Simulation summary

ZrTiMo₂C₄ (C2/m), (010) slab, film thickness 7.7 Å; LDA; DOS near EF (about ±0.2 eV) 0.592 states/eV per atom
CaRhSn₂, (001)-oriented film, around 15 Å in thickness; r2SCAN; work function 4.1 eV
Co₆Ni₃Cu (Amm2), (010) slab, film thickness 12.3 Å; HSE06; DOS near EF (about ±0.2 eV) 0.224 states/eV per atom; spin polarization near the Fermi level -12.31 %; max. atomic spin moment ms 2.170 μB
beta-magnesium molybdate (C2/m), W substitutional on Mo (site 2 of 2), 1/4 substitution; DD-RSH-CAM; computed largest eigenvalue gap in the neighborhood of the Fermi level 7.527 eV; computed E_LUMO − E_HOMO 7.527 eV [lab value: MgMoO4 (C2/m): optical gap = 4.97 eV (the energy at which the edge's Urbach tails converge, from 100 to 500 K, by optical absorption, on a single crystal)]
anatase titanium dioxide (I4₁/amd), K substitutional on Ti, 1/10 substitution; PBEsol; net magnetic moment of the simulation cell (spin only) 2.905 μB; max. atomic spin moment ms 0.623 μB
SrPd2Si2 (I4/mmm), (100) surface, 4.3 Å film; r²SCAN+SOC (remark: doubtful: it includes the strain energy of another functional's geometry); surface energy σ 1.1 J m⁻²
MnSn (P6/mmm), (10-11) slab, film thickness 10.6 Å; PBEsol; DOS near EF (about ±0.2 eV) 0.710 states/eV per atom; spin polarization near the Fermi level -36.14 %; max. atomic spin moment ms 3.358 μB
TaVGe (P4/nmm), neutral Ge-on-vanadium antisite, calculated in a cell of 24 atoms; BEEF-vdW; DOS near EF (about ±0.4 eV) 0.576 states/eV per atom